Task: estimate the GGA-PBEsol result for a zinc dopant on a platinum site (Zn$_{Pt}$) (site 2 of 2) in TaPt$_{3}$ in Pmmn (x_Zn = 8.33%).
Answer: DOS within ~0.4 eV of E$_{F}$ 0.453 states/eV per atom

Q: What does GGA-PBE give for a neutral Bi vacancy (V_{Bi}) (next to 3 Mg and 1 Sn) in Bi₂MgSn in R3m, rhombohedral (28-atom host supercell, chemical potentials taken from the elemental phases)?
A: The formation energy E$_{f}$ is 0.72 eV.

Task: estimate the r²SCAN result for Nb$_{6}$BiSb in Pm$\bar{3}$.
Answer: DOS within ~0.4 eV of E$_{F}$ 0.603 states/eV per atom, Hill-averaged shear modulus G$_{H}$ 78.06 GPa, Hill-averaged Young's modulus 203.7 GPa, E$_{mix}$ (ref. Nb$_{3}$Sb and Nb$_{3}$Bi, both Pm$\bar{3}$n) 2.209 meV per atom, VRH Poisson's ratio 0.305 and longitudinal sound velocity v$_{l}$ (polycrystalline) 5.323 km s⁻¹

Q: What does PBE+D3(BJ) give for an ultrathin sheet of Ga$_{2}$SeS in P3m1 (4L)?
A: The conduction band minimum below the vacuum level is 3.93 eV.

Task: estimate the PET-OMat-S (machine-learned potential) result for the (111) surface of L12 Fe$_{3}$Ga (8.3 Å thin film).
Answer: surface formation energy 1.82 J/m²

Task: estimate the GGA-PBE result for the (001) surface of In$_{2}$PAs in P2$_{1}$3 (3.7 Å thin film).
Answer: surface formation energy 0.25 J/m²

Q: What does r²SCAN+rVV10 give for tetragonal BaFe$_{2}$As$_{2}$ (remark: doubtful)?
A: The DOS within ~0.2 eV of E$_{F}$ is 0.631 states/eV per atom.

Q: What does r²SCAN give for a neutral missing magnesium atom (v$_{Mg}$) (next to 4 Te) in Mg$_{3}$SeTe$_{2}$ in I$\bar{4}$m2 (simulation box of 30 atoms)?
A: The average nearest-neighbor outward relaxation at the defect site is -0.248 angstrom and the largest host-atom relaxation distance is 0.304 angstrom.

Q: What does rVV10 give for an ultrathin sheet of ScSbSeTe$_{2}$ in R3m (3L)?
A: The calculated band gap E$_{g}$ is 0.00 eV.

Task: estimate the optB86b-vdW result for the (001) surface of PdSe$_{2}$ in Pa$\bar{3}$ (6.2 Å thin film) (remark: doubtful: it includes the strain energy of another functional's geometry).
Answer: surface formation energy 0.53 J/m²

Q: What does PET-MAD-S 1.6 (machine-learned potential) give for hexagonal close-packed Al?
A: The atomic volume is 16.0 Å3/atom.
In experiments on Al (Fm-3m), the volume is 16.60 Å³/atom (diffraction).

Q: What does GGA-PBEsol give for Zr substituting for Hf in Hf2Ge in I4/mcm (25% Zr)?
A: The DOS within ~0.4 eV of E$_{F}$ is 0.462 states/eV per atom.